We ran PET-MAD-S 1.6 (machine-learned potential) on ordered Sn1.5Ge1.5N4 in P-6 (+3% biaxial strain in the (0001) plane) and found that its energy relative to the unstrained cell is 21.48 meV/atom and its mean in-plane stress, positive in tension is 8.053 GPa.
We ran GGA-PBEsol on ordered Sn0.5Ge0.25Si0.25O2 in Cmmm (-1.5% biaxial strain in the (010) plane) and found that its energy relative to the unstrained cell is 10.74 meV/atom and its mean in-plane stress, positive in tension is -10.91 GPa.
When dhcp Al in P63/mmc (at 3 GPa) is calculated with LDA, the volume is 15.4 Å³/atom. In experiments on Al (Fm-3m) at ambient pressure, the volume is 16.60 Å³/atom (diffraction).
We ran HSE06@PBE on CsCl-type cesium bromide (at 1.5 GPa) and found that its computed band gap is 5.84 eV. In experiments on CsBr (CsCl type, Pm-3m) at ambient pressure, the band gap is 7.3 eV (mostly low-temperature values).
We ran r²SCAN on Sc2AsPO8 in I-4m2 (remark: doubtful: it includes the strain energy of another functional's geometry) and found that its formation energy is -2.84 eV/atom.
We ran PET-OMat-S (machine-learned potential) on CeSn3 in Pm-3m and found that its volume is 26.3 Å³/atom. Measurements on it find a volume of 26.14 Å³/atom (diffraction).
When Sr2ZnOsO6 in P4/mmm is calculated with r2SCAN+rVV10, the computed band gap is 0.00 eV.
When an isolated sheet of MgSiS3 is calculated with LDA (remark: doubtful), the work function is 4.91 eV.
We ran LDA on LaBiSc2O6 in P3m1 (at 7.5 GPa) and found that its computed smallest direct gap is 2.065 eV.
When SrAsFeReO6 in R3 is calculated with PET-OMat-S (machine-learned potential), the shear modulus (Hill average) is 14.35 GPa, the Young's modulus (Hill average) is 40.29 GPa, the elastic constant C11 is 112.3 GPa, the elastic constant C12 is 91.88 GPa, the elastic constant C13 is 40.44 GPa and the elastic constant C33 is 86.87 GPa.
When NaLiMn2O4 in P2/m is calculated with MACE-MPA-0 (machine-learned potential), the volume is 10.7 Å³/atom.
We ran GGA-PBEsol on YAu2 in I4/mmm and found that its resistivity times mean free path, ρλ (in the basal plane) is 16.40 10⁻¹⁶ Ω m² and its resistivity times mean free path, ρλ (along c) is 13.78 10⁻¹⁶ Ω m².
We ran GGA-PBE on Co2VSi in Fm-3m and found that its density of states within about 0.2 eV of the Fermi level is 0.879 states/eV per atom, its mean Fermi velocity is 1.977 10⁵ m/s, its spin polarisation near the Fermi level is 56.84 % and its largest spin moment on one atom is 1.058 μB.
We ran GGA-PBEsol on δ-tungsten mononitride in P-6m2 and found that its lattice constant a is 2.843 Å, its lattice constant c is 2.886 Å, its density is 16.27 g/cm³ and its mean distance to the nearest neighbour is 2.185 Å. Measurements on it find a = 2.899, c = 2.832 Å (MoC type, hexagonal) and a density of 15940 kg/m³, or 15.94 g/cm³ (hexagonal).
When NiHgF3 in Pm-3m (spins ferromagnetic) is calculated with BLYP+U, the density of states within about 0.4 eV of the Fermi level is 0.343 states/eV per atom, the spin polarisation near the Fermi level is 1.43 % and the largest spin moment on one atom is 1.895 μB.
We ran GGA-PBE on Zr3Si3N8 in P-6 (on the lattice of Ti3Si3N8) (remark: without LO-TO splitting) and found that its highest zone-center phonon is 995 cm-1.